Computed values

Compound & Space group & Method & Remark & Result & measured \\
\hline
Pt3KO6 & Cmmm, No. 65 & DFT (r2SCAN) & the magnetic order is undecided & maximum local magnetic moment 0.20 μ_B; saturation magnetic polarisation J_s 0.06 T; abs((N_↑ − N_↓)/(N_↑ + N_↓)) at E_F 44 %; lowest energy among non-FM spin configurations, referenced to FM 2.4 meV per magnetic atom & - \\
Ti2CoSe4 & C2/m, No. 12 & DFT (r2SCAN) & - & maximum local magnetic moment 1.84 μ_B; saturation magnetic polarisation J_s 0.00 T; abs((N_↑ − N_↓)/(N_↑ + N_↓)) at E_F 0.0 % & - \\
tetragonal CoLa2O4 & I4/mmm, No. 139 & r2SCAN+U & - & maximum local magnetic moment 2.44 μ_B; saturation magnetic polarisation J_s 0.00 T; lowest energy among non-FM spin configurations, referenced to FM -141 meV per magnetic atom & CoLa2O4 (Cmce): ordered moment = 2.9 μB (for Co) \\
VRuAs & Pnma & DFT (r2SCAN) & - & maximum local magnetic moment 1.82 μ_B; saturation magnetic polarisation J_s 0.00 T; abs((N_↑ − N_↓)/(N_↑ + N_↓)) at E_F 0.0 %; lowest energy among non-FM spin configurations, referenced to FM -99 meV per magnetic atom & - \\
FeCrB2O6 & R32, No. 155 & r2SCAN+rVV10 & - & maximum local magnetic moment 3.93 μ_B; saturation magnetic polarisation J_s 0.00 T; lowest energy among non-FM spin configurations, referenced to FM -95 meV per magnetic atom & - \\
MgV2F6 & P21 & r2SCAN+U & - & maximum local magnetic moment 2.25 μ_B; saturation magnetic polarisation J_s 0.00 T; lowest energy among non-FM spin configurations, referenced to FM -35 meV per magnetic atom & - \\
MnAgCs2F6 & I4/mmm, No. 139 & DFT (r2SCAN) & - & maximum local magnetic moment 3.28 μ_B; saturation magnetic polarisation J_s 0.27 T; lowest energy among non-FM spin configurations, referenced to FM 5 meV per magnetic atom & - \\
OsTiSrKO6 & Fddd, No. 70 & hybrid DFT (HSE06) & - & maximum local magnetic moment 1.31 μ_B; saturation magnetic polarisation J_s 0.00 T; lowest energy among non-FM spin configurations, referenced to FM -132 meV per magnetic atom & - \\
PdFeNaF6 & P312, No. 149 & DFT (r2SCAN) & - & maximum local magnetic moment 4.02 μ_B; saturation magnetic polarisation J_s 0.00 T; lowest energy among non-FM spin configurations, referenced to FM -2 meV per magnetic atom & - \\
CdFeO3 & Pnma & DFT (r2SCAN) & the magnetic order is undecided & maximum local magnetic moment 3.19 μ_B; saturation magnetic polarisation J_s 0.00 T; abs((N_↑ − N_↓)/(N_↑ + N_↓)) at E_F 0.0 %; lowest energy among non-FM spin configurations, referenced to FM -2.1 meV per magnetic atom & - \\
Cu3LiO4 & Pm-3n, No. 223 & DFT (r2SCAN) & the magnetic order is undecided & maximum local magnetic moment 0.27 μ_B; saturation magnetic polarisation J_s 0.00 T; abs((N_↑ − N_↓)/(N_↑ + N_↓)) at E_F 0.0 %; lowest energy among non-FM spin configurations, referenced to FM -3 meV per magnetic atom & - \\
Cs2NaMoF6 & Fm-3m & r2SCANh & - & maximum local magnetic moment 1.73 μ_B; saturation magnetic polarisation J_s 0.00 T; lowest energy among non-FM spin configurations, referenced to FM 0.0 meV per magnetic atom & - \\
NiMn2SrAs2 & P2/c, No. 13 & DFT (r2SCAN) & - & maximum local magnetic moment 3.72 μ_B; saturation magnetic polarisation J_s 0.00 T; abs((N_↑ − N_↓)/(N_↑ + N_↓)) at E_F 0.0 %; lowest energy among non-FM spin configurations, referenced to FM -126 meV per magnetic atom & - \\
Cs2Li2CrSe4 & Ibam & r2SCAN+rVV10 & - & maximum local magnetic moment 2.05 μ_B; saturation magnetic polarisation J_s 0.09 T; lowest energy among non-FM spin configurations, referenced to FM 2 meV per magnetic atom & - \\
Ga2CoMn & I4/mmm, No. 139 & DFT (PBE) & - & maximum local magnetic moment 2.77 μ_B; saturation magnetic polarisation J_s 0.00 T; abs((N_↑ − N_↓)/(N_↑ + N_↓)) at E_F 0.0 %; lowest energy among non-FM spin configurations, referenced to FM -117 meV per magnetic atom & Ga2CoMn (Fm-3m): saturation moment per atom = 0.335 μB (5 K, magnetometry) \\
Eu2PCl & R-3m, No. 166 & r2SCAN+rVV10 & - & maximum local magnetic moment 6.78 μ_B; saturation magnetic polarisation J_s 1.54 T; abs((N_↑ − N_↓)/(N_↑ + N_↓)) at E_F 91 %; lowest energy among non-FM spin configurations, referenced to FM 20 meV per magnetic atom & - \\
Mn2GeO6 & P42/mnm, No. 136 & DFT (r2SCAN) & - & maximum local magnetic moment 2.43 μ_B; saturation magnetic polarisation J_s 0.00 T; lowest energy among non-FM spin configurations, referenced to FM -35.6 meV per magnetic atom & - \\
mullite-type Fe4Bi2O9 & - & DFT (r2SCAN) & the magnetic order is undecided & maximum local magnetic moment 3.81 μ_B & ordered moment = 3.52 μB (single crystal, for Fe, 15 K, single-crystal neutron diffraction) \\
TaCrCeO6 & P-1, No. 2 & DFT (PBE) & - & maximum local magnetic moment 2.12 μ_B; saturation magnetic polarisation J_s 0.29 T; lowest energy among non-FM spin configurations, referenced to FM 0.7 meV per magnetic atom & - \\
Mn2F7 & C2, No. 5 & r2SCAN+rVV10 & - & maximum local magnetic moment 2.99 μ_B; saturation magnetic polarisation J_s 0.00 T; lowest energy among non-FM spin configurations, referenced to FM -2.2 meV per magnetic atom & - \\
Co2La3O7 & Imm2, No. 44 & r2SCAN+U & the magnetic order is undecided & maximum local magnetic moment 2.26 μ_B; saturation magnetic polarisation J_s 0.38 T; abs((N_↑ − N_↓)/(N_↑ + N_↓)) at E_F 100 %; lowest energy among non-FM spin configurations, referenced to FM 0.0 meV per magnetic atom & - \\
Cr3AlZn2Te8 & R-3m, No. 166 & DFT (r2SCAN) & - & maximum local magnetic moment 3.15 μ_B; saturation magnetic polarisation J_s 0.00 T; lowest energy among non-FM spin configurations, referenced to FM -12 meV per magnetic atom & - \\
MnV3Zr2 & R-3m, No. 166 & DFT (r2SCAN) & - & maximum local magnetic moment 2.73 μ_B; saturation magnetic polarisation J_s 0.20 T; abs((N_↑ − N_↓)/(N_↑ + N_↓)) at E_F 53 %; lowest energy among non-FM spin configurations, referenced to FM -66 meV per magnetic atom & - \\
Ni3BiO6 & Cmcm, No. 63 & r2SCAN+rVV10 & the magnetic order is undecided & maximum local magnetic moment 0.97 μ_B; saturation magnetic polarisation J_s 0.29 T; lowest energy among non-FM spin configurations, referenced to FM 2 meV per magnetic atom & - \\